We ran SevenNet-0 (machine-learned potential) on ThGe2 in I41/amd, no. 141 (-1.5% (001) biaxial strain) and found that its volume is 22.9 Å³/atom.
We ran MACE-MPA-0 (machine-learned potential) on Sr3ReH7 in P63/mmc, no. 194 (uniaxial strain ∥ [0001]: -3%) and found that its volume is 15.2 Å³/atom.
We ran PBEsol on Ru4CSi3 in R3, no. 146 and found that its volume is 12.4 Å³/atom.
We ran PBEsol on NbWAl6 in P4/mmm, no. 123 and found that its volume is 15.3 Å³/atom.
We ran SevenNet-l3i5 (machine-learned potential) on BeMnSeS in Pmm2, no. 25 (remark: not the ground state) and found that its volume is 20.0 Å³/atom.
When SrCeNiO4 in I4mm is calculated with PBE, the volume is 13.1 Å³/atom.
In the lab, Ta (Im-3m) at ambient pressure shows a volume of 18.01 Å³/atom (diffraction). When body-centered cubic Ta (at a pressure of 3 GPa) is calculated with revPBE, the volume is 18.2 Å³/atom.
In the lab, KSbO3 (R-3) shows a volume of 15.11 Å³/atom (diffraction). When KSbO3 in R-3 is calculated with CHGNet 0.3.0 (machine-learned potential), the volume is 16.1 Å³/atom.
We ran PBEsol on TaNb2C3 in R32 (-1.5% uniaxial strain along [0001]) and found that its volume is 11.2 Å³/atom.
We ran PBE+U on Li2Cu3MnF8 in R-3m, no. 166 and found that its volume is 12.3 Å³/atom.
We ran PET-OMat-S (machine-learned potential) on BAl7N8 in P3m1, no. 156 and found that its volume is 10.1 Å³/atom.
We ran PBE on YSc2InN4 in I4/mmm, no. 139 (uniaxial strain ∥ [110]: -2.4%) and found that its volume is 12.6 Å³/atom.
We ran PBE+D3(BJ) on SbNbF8 in C2/m and found that its volume is 14.8 Å³/atom.
When InAlP2 in P-4m2, no. 115 (uniaxial strain ∥ [001]: +1%) is calculated with PET-MAD-S 1.6 (machine-learned potential), the volume is 23.0 Å³/atom.
When Sr2ZrTiO6 in I4/m, no. 87 (at a pressure of 1.5 GPa) is calculated with CHGNet 0.3.0 (machine-learned potential), the volume is 13.2 Å³/atom.
When CdZn4S3Se2 in R3m, no. 160 is calculated with r²SCAN, the volume is 21.9 Å³/atom.
We ran PBE+U on Co3Mn4O6F6 in I-43m, no. 217 and found that its volume is 14.1 Å³/atom.
We ran LDA on In2PI in P-6m2 and found that its volume is 34.7 Å³/atom.
When CsRbSnI6 in F-43m, no. 216 (uniaxial strain ∥ [111]: +2.25%) is calculated with PBE, the volume is 49.2 Å³/atom.
When Cd2Zn3Se2Te3 in R3m, no. 160 is calculated with r²SCAN, the volume is 28.7 Å³/atom.
We ran PBE on Sn2PbSi in R3m, no. 160 and found that its volume is 34.3 Å³/atom.
When MgZnO2 in R-3m, no. 166 (-0.5% (0001) biaxial strain) is calculated with rigid-ion Morse (force field), the volume is 9.2 Å³/atom.
Experiment gives SiC (R3m) at ambient pressure a volume of 10.35 Å³/atom (diffraction). When 4H-SiC (at a pressure of 4 GPa) is calculated with RPBE, the volume is 10.5 Å³/atom.
We ran r²SCAN on Zn4S3Te in P3m1, no. 156 and found that its volume is 21.7 Å³/atom.